Simulation summary

Ca6Au5 (space group Immm), neutral Va_Au center, Au-rich chemical potentials, position 4i, (x, y, z) = (0, 0, 0.17)
functional: r²SCAN
unrelaxed formation energy: 1.50 eV

BaxCa1−xWO4 (x = 0.5) (space group C2/c), random mixed crystal
functional: r²SCAN
formation energy: -2.85 eV per atom

rhombohedral alite (C3S), Va_O center, at (0, 0, 0.94), Wyckoff 3a
functional: r2SCAN with HSE06 band edges
remark: further charges may be stable; The perfect crystal gains by a distortion that a defect or a carrier set off in another calculation, so it is probably unstable at 0 K, and these numbers are for the undistorted form
emission width at 300 K (hole capture at charge +1): 0.79 eV

rocksalt sodium bromide, (210) face, outermost layer NaBr, subsurface NaBr, from the bulk band edges
functional: HSE
electron affinity: 1.59 eV
experimental value: NaBr (Fm-3m): electron affinity 0.4 eV (experimental parameter quoted from the review by Poole et al.)

Sm(NH2SO3)3·H2O (space group P-1), (100) face, outermost layer half a plane of O, subsurface O, from the bulk band edges
functional: HSE
remark: 4f levels left out
ionization energy: 8.81 eV

Ru2FeSi (space group Fm-3m), (111) face, outermost layer half a plane of Si, subsurface Ru
functional: r²SCAN
moment within spheres of topmost atoms (Ru): 0.54 μB
moment within spheres of topmost atoms (Fe): 3.12 μB

Ca3ScAl8 (space group R3m), (0001) face, outermost layer half a plane of Ca, subsurface 3 Al and Sc and, on the other side, outermost layer half a plane of Ca, subsurface Al, Ca, 3 Al and Ca
functional: r²SCAN
mean surface energy: 1.02 J/m²
mean tensile surface stress averaged over directions: 1.2 N/m

GdAu2Si2 (space group I4/mmm), (103) face, outermost layer Au, subsurface Si
functional: r²SCAN
surface energy: 0.90 J/m²

beta-SnSe (space group Cmcm), (131) surface, ending in Sn over Se
functional: r2SCAN+rVV10
surface energy: 0.35 J/m²

Li2In2SiSe6 (space group Cc), Cr_Li center, at (0, 0.1, 0), Wyckoff 4a
functional: r2SCAN+rVV10 with HSE06 band edges
emission width at 300 K (hole capture at charge 0): 0.28 eV

zincblende gallium monophosphide, interstitial manganese (Mn_i) diffusion, q=0, unpaired electrons: 3
functional: r²SCAN
migration barrier (in all three dimensions): 0.60 eV

cobalt phosphoselenide (CoPSe) (space group Pbca), (100) face, outermost layer PSe, subsurface Co, from the bulk band edges
functional: HSE
ionization energy: 5.75 eV

calcium nitride fluoride (Ca2NF) (space group Fd-3m), S_F center
functional: r2SCAN with HSE06 band edges
remark: further charges may be stable
unpaired electrons (charge 0): 1
unpaired electrons (charge -1): 0.00

Cu3In2GaSe6 (space group C2), In vacancy, site 2a at 0 0.5 0, in the growth that favours it most
functional: r2SCAN with HSE06 band edges
remark: further charges may be stable
formation energy with Fermi level in mid gap: 1.94 eV

La3ZnGaSe7 (space group P63), Mg on La's site
functional: r2SCAN+rVV10 with HSE06 band edges
remark: further charges may be stable
transition level above valence band (0/-1): 0.45 eV
transition level below conduction band (0/-1): 2.00 eV

titanite-type CaGe2O5 (space group C2/c), N_O center, 8f site at (0.19, 0.44, 0.93)
functional: r2SCAN with HSE06 band edges
emission width at 300 K (electron capture at charge 0): 0.74 eV

CuHg2BS4 (space group I-4), La_Hg center, 2c site (0, 0.5, 0.25), most favorable growth conditions for this defect
functional: r2SCAN with HSE06 band edges
formation energy with Fermi level in mid gap: 1.10 eV

ordered BaZr0.125Ti0.875O3 (space group I4mm), neutral Va_Ba center, 8c position, (x, y, z) = (0.25, 0.25, 0.25), barium-rich environment
functional: r²SCAN
unrelaxed formation energy: 10.30 eV
change of net moment: 0.0 μB

CaMn3Cl8 (space group R-3m)
functional: r2SCAN+U+rVV10
magnetic moment: 0.00 μB per atom

La2PdGa7 (space group P4mm), (001) face, outermost layer La, subsurface Ga and, on the other side, outermost layer Ga, subsurface 2 Ga
functional: r²SCAN
mean surface energy: 1.16 J/m²
mean tensile surface stress averaged over directions: 0.6 N/m

CrV2S4 (space group C2/m), neutral Va_S center, S-rich chemical potentials, position 4i, (x, y, z) = (0.37, 0, 0.03)
functional: r²SCAN
unrelaxed formation energy: 3.61 eV
change of net moment: 0.1 μB

Sc2InSe4 (space group Cmcm), (001) surface, ending in half a plane of InSe over Se
functional: r²SCAN
surface energy: 0.30 J/m²

β-silver aluminium oxide, Be_Al center, atomic chemical potentials pinned by the products of host decomposition
functional: r2SCAN with HSE06 band edges
remark: further charges may be stable
formation energy with Fermi level in mid gap: 1.25 eV

MnP-type ruthenium monophosphide, (011) face, outermost layer P, subsurface Ru
functional: r²SCAN
surface energy: 1.26 J/m²